First-principles data

We ran DFT (PBEsol) on Nb2GaC (R3m) (remark: without LO-TO splitting) and found that its highest zone-center phonon is 653 cm-1. When CuAl2-type In2Cu (I4/mcm) (+4.5% shear strain between [001] and [100]) is calculated with HISS, the density of states within about 0.2 eV of the Fermi level is 0.259 states/eV per atom, the energy relative to the unstrained cell is 4.258 meV/atom and the shear stress is 1.187 GPa. When La3GaIn2 (P4/mmm) is calculated with r2SCAN meta-GGA, the lattice constant a is 3.869 Å, the lattice constant c is 11.85 Å, the density is 6.701 g/cm³, the mean distance to the nearest neighbour is 3.351 Å and the mean distance from Ga to its 8 nearest neighbours is 3.290 Å. When NbCu5 (Cmmm) is calculated with MACE-MPA-0 (machine-learned potential) (remark: without LO-TO splitting), the highest zone-center phonon is 231 cm-1. We ran PET-OMat-S (machine-learned potential) on Pd2Ag2Al (I4/mmm) (shear strain of +3% between the [100] and [001] directions) and found that its energy relative to the unstrained cell is 2.425 meV/atom and its shear stress is 1.625 GPa. We ran MACE-MPA-0 (machine-learned potential) on YCoGa2 (Cmcm) and found that its shear modulus (Hill average) is 44.72 GPa, its Young's modulus (Hill average) is 114.4 GPa, its Poisson's ratio (Hill average) is 0.279, its longitudinal speed of sound in a polycrystal is 4.591 km/s, its transverse speed of sound in a polycrystal is 2.541 km/s and its elastic Debye temperature is 326.4 K. We ran Stillinger-Weber (force field) on CdZn4Se5 (R3m) (-0.75% biaxial strain in the (0001) plane) and found that its volume is 23.5 Å³/atom. When IrRh3 (Pmmm) is calculated with OFR2, the density of states within about 0.2 eV of the Fermi level is 1.209 states/eV per atom and the mean Fermi velocity is 4.437 10⁵ m/s. We ran HSE06 hybrid DFT on La2RhGe (Amm2) and found that its volume is 25.3 Å³/atom. We ran HSE06 hybrid DFT on CuBiOTe (P4/nmm) ([100] axis strained uniaxially by -1.5%) (remark: doubtful) and found that its calculated band gap is 0.45 eV. Experimentally, unstrained CuBiOTe (P4/nmm) has a band gap of 0.4 eV (optical measurement). We ran PBEsol+SOC on ordered Cs0.5Li0.5CuBr2 (I222) (remark: doubtful: it includes the strain energy of another functional's geometry) and found that its formation energy is -1.04 eV/atom. When Cd2HgSnS4 (Pmm2) is calculated with HSE06 hybrid DFT, the calculated band gap is 1.49 eV.